First-principles data

ZnBaOS (Cmcm); DFT-PBEsol; E_f: -1.87 eV per atom
Fe4LaSb12 (Im-3); optB88-vdW; C33: 188 GPa; C44: 45.8 GPa; C66: 45.8 GPa
KNO3 phase II; BLYP (remark: of the electrons alone, at long wavelengths); index of refraction: 1.42; double refraction: 0.163 [experimental value: refractive index 1.335 (at 589 nm, lower of two listed indices), size of the birefringence 0.172 (niter, single crystal, at 589 nm)]
ThOSe (P4/nmm); SCAN; computed VBM–CBM gap: 1.21 eV [experimental value: band gap 1.65 eV (single crystal, single-crystal optical absorption)]